Computed values

[r2SCAN] Ag1 Br4 H2 Rb1 [I222], (010) surface, 12.1 Å thin film: calculated lowest direct band-gap energy E_dir = 3.566 eV
[HISS] I1 S2 Sb1 Sr1 [P21/m], (110) surface, 12.6 Å thin film (remark: doubtful: the cells may differ in a second way, such as a distortion that only some of them made, so their differences needn't come from the stated change): calculated lowest direct band-gap energy E_dir = 3.128 eV
[HISS] Cl4 Mg1 Tl2 [C2/m], (100) surface, 11.6 Å thin film: calculated lowest direct band-gap energy E_dir = 4.849 eV
[HSE06] Pb1 Te2 [I4/mcm], (100) surface, 6.9 Å thin film (remark: doubtful): calculated lowest direct band-gap energy E_dir = 0.652 eV
[PBEsol] lithium aluminum selenide (LiAlSe2) [I-42d], (110) surface, 10.3 Å thin film: calculated lowest direct band-gap energy E_dir = 2.642 eV [measured: bulk LiAlSe2 (Pna21): band gap 3.6 eV (powder, optical band gap)]
[LDA] BiVO4 [Pbcn], (010) surface, 17.8 Å film: calculated lowest direct band-gap energy E_dir = 2.611 eV
[GW (G₀W₀@r²SCAN)] ordered Si0.5Ge0.5 [Fmmm], (010) surface, H-passivated thin film, t = 14.3 Å: calculated lowest direct band-gap energy E_dir = 1.342 eV
[BEEF-vdW] ScCuSe2 [C2/m]: calculated lowest direct band-gap energy E_dir = 0.819 eV